Computed values

crystal	symmetry	theory	result	lab value
orthorhombic ZnBi₂O₅	No. 61	r2SCAN meta-GGA	m*_DOS (electrons) 0.41 m_0; NC (300 K) 6.5e+18 cm⁻³; gap to the next-higher conduction band 0.30 eV; effective mass of a hole (m*h) 6.2 m_0; hole density-of-states effective mass 6.3 m_0; valence-band effective DOS at 300 K 3.9e+20 cm⁻³	-
orthorhombic Co₅Fe₂Hf₂	No. 69	r2SCAN meta-GGA	DOS at EF 0.67 per eV per atom	-
triclinic C₁₃H₁₁CuN₃O₂S	No. 2	r²SCAN+rVV10	valence-band effective DOS at 300 K 1.1e+21 cm⁻³; ΔE to next VB (same spin) 0.03 eV; absolute energy difference between the majority- and minority-spin VBMs 0.02 eV	-
CsAu3S2	P-3m1	r²SCAN+rVV10	elastic tensor component C11 31.4 GPa; elastic tensor component C12 16.0 GPa; elastic tensor component C13 14.2 GPa; elastic tensor component C33 19.5 GPa; elastic tensor component C44 11.4 GPa; elastic tensor component C14 -4.4 GPa	-
monoclinic ScLi₅O₄	No. 10	r2SCAN meta-GGA	number of 3d electrons per scandium atom in filled states 1.3; occupied Sc 3d band centre relative to the VBM -2.18 eV; number of 2p electrons per oxygen atom in filled states 5.3; occupied O 2p band centre relative to the VBM -1.50 eV	-
orthorhombic NbAsSe₃	No. 62	r²SCAN+rVV10	DOS at EF 0.33 per eV per atom	-
tetragonal GaTiRu₂	No. 123	r2SCAN meta-GGA	Ru 4d partial density of states at the Fermi level per eV per Ru atom 0.72; Ti 3d partial density of states at the Fermi level per eV per Ti atom 0.56; Ga 4s partial density of states at the Fermi level per eV per Ga atom 0.014; Ga 4p partial density of states at the Fermi level per eV per Ga atom 0.18	-
monoclinic AuCu₅	No. 8	r2SCAN meta-GGA	small-sphere absorption in water over the 400–700 nm range 24 μm²/μm³; small-sphere absorption in water over the 700–1350 nm range 2.7 μm²/μm³	-
tetragonal InZrRh₂	No. 139	r2SCAN meta-GGA	average net Bader charge per Rh atom -1.03 e; average net Bader charge per Zr atom 1.69 e; average net Bader charge per In atom 0.37 e	-
triclinic strontium pyrovanadate	No. 2	r2SCAN meta-GGA	band gap pressure coefficient 14.3 meV/GPa; calculated volume deformation potential of the band gap aV -1.06 eV; calculated volume deformation potential of the minimum direct band gap -1.23 eV; bulk modulus (K) 73.7 GPa	-
BaSrNbO4	I4mm	r2SCAN meta-GGA	number of 5p electrons per barium atom in filled states 5.8; centroid of the occupied Ba 5p PDOS (EF = 0) -13.94 eV; number of 4d electrons per niobium atom in filled states 2.9; centroid of the occupied Nb 4d PDOS (EF = 0) -5.26 eV; number of 2p electrons per oxygen atom in filled states 5.1; centroid of the occupied O 2p PDOS (EF = 0) -5.36 eV	-
monoclinic Cm₅Ru₂O₁₂	No. 12	r2SCAN meta-GGA	mean atomic basin volume of curium from Bader analysis 17.3 Å³; mean atoms-in-molecules (AIM) basin volume for Ru 10.3 Å³; mean atoms-in-molecules (AIM) basin volume for O 13.4 Å³	-
triclinic C₁₆H₄N₂S₂F₆	No. 2	r²SCAN with spin–orbit coupling	spin-orbit-induced spin splitting in the valence band 0.00 meV; spin-splitting parameter α of the valence band 0.00 eV Å; conduction-band spin splitting Δc 0.00 meV; SOC-induced spin-splitting parameter α (conduction band) 0.00 eV Å	-
orthorhombic MnCo₂O₆	No. 64	r²SCAN+U+rVV10	abs(CQ) for Mn 19.5 MHz; highest zero-field quadrupole resonance frequency of the Mn nuclei 5.85 MHz	-
triclinic C₁₈H₁₀F₆	No. 2	r²SCAN+rVV10	hole mass 19° off [11̄1̄] 0.19 m_0; hole effective mass at 15° from the b axis 1.7 m_0	-
orthorhombic AuCdRbS₂	No. 54	HSE06 hybrid DFT	calculated VBM–CBM gap 2.96 eV	AuCdRbS2 (orthorhombic): band gap 2.81 eV
BAsSe4	I-4	r²SCAN+rVV10	shear modulus G 19.0 GPa; Young's modulus 47.2 GPa; Poisson's ratio (μ) 0.24; ρ 4.67 g cm⁻³; bulk modulus (K) 28.9 GPa; universal anisotropy 2.6	-
monoclinic SnNiAc₂O₆	No. 14	HSE06 hybrid DFT	calculated VBM–CBM gap 4.34 eV	-
Mn2Cr(PO4)3	C2/c	r²SCAN+U	average net Bader charge per Mn atom 1.96 e; average net Bader charge per Cr atom 2.00 e; average net Bader charge per P atom 3.90 e; average net Bader charge per O atom -1.47 e	-
rhombohedral SnInPd₄Sc₂	No. 166	r2SCAN meta-GGA	cell volume per atom 17.4 A^3/atom	-
Mg8AuGa2	C2/m	r2SCAN meta-GGA	mean atoms-in-molecules (AIM) basin volume for Mg 8.4 Å³; mean atoms-in-molecules (AIM) basin volume for Au 54.6 Å³; mean atoms-in-molecules (AIM) basin volume for Ga 49.8 Å³	-
tetragonal Pt₁₂Pd₃Ir	No. 123	r2SCAN meta-GGA	CIELAB lightness 90; a* 0.00; CIELAB b* 4; chroma (C*ab) 4	-
monoclinic Pu₂ScRb₃Te₆	No. 12	r²SCAN+rVV10	ΔHf -1.45 eV/atom	-
trigonal CaSiTeO₆	No. 149	HSE06 hybrid DFT	calculated minimum direct band gap 5.73 eV; calculated Eg^SOC 5.47 eV; calculated lowest direct bandgap including spin-orbit interaction 5.73 eV	-
cubic AlNbMn₂	No. 225	r2SCAN meta-GGA	unscreened free-carrier plasma energy ħω_p 4.27 eV; lowest bulk plasmon energy 16.87 eV; αs (opaque sample) 45 %; daylight transmission at 10 nm thickness 25 %; ⟨ε2^inter⟩ (800–2500 nm) 29	-
TiLiSi₂O₆ pyroxene	-	r²SCAN+U	elastic tensor component C44 72.2 GPa; elastic tensor component C55 61.8 GPa; elastic tensor component C66 63.0 GPa; elastic tensor component C15 16.5 GPa; elastic tensor component C25 10.2 GPa; elastic tensor component C35 1.3 GPa	-
monoclinic IrCrO₄	No. 13	r²SCAN+U	μ_Cr 2.19 μ_B; μ_Ir -0.59 μ_B	-
monoclinic CuLiK₂Cl₆	No. 14	r²SCAN+rVV10 shifted to the HSE06 gap	index of refraction for b-polarized light (589 nm) 3.53; 589 nm refractive index along an indicatrix axis inclined at 22° to a 2.10; n at 589 nm along the indicatrix axis 13° from the crystallographic c axis 4.64	-
monoclinic GaCu₂Pt₈	No. 12	r2SCAN meta-GGA	ε2^inter(3 eV) 13; ε2^inter(5 eV) 5.6	-
tetragonal InLa₂Sb₄	No. 115	r²SCAN+rVV10	number of 5d electrons per lanthanum atom in filled states 2.2; centroid of the occupied La 5d PDOS (EF = 0) -2.91 eV; number of 4f electrons per lanthanum atom in filled states 0.2; centroid of the occupied La 4f PDOS (EF = 0) -1.86 eV; number of 5s electrons per indium atom in filled states 1.1; centroid of the occupied In 5s PDOS (EF = 0) -6.78 eV	-
C5H5BrCuN3O2	P21/c	r²SCAN+rVV10	cell volume per atom 11.0 A^3/atom	volume 11.58 Å³/atom (100 K, diffraction)
rhombohedral strontium hexafluorozirconate	No. 166	r2SCAN meta-GGA	calculated VBM–CBM gap 7.09 eV	-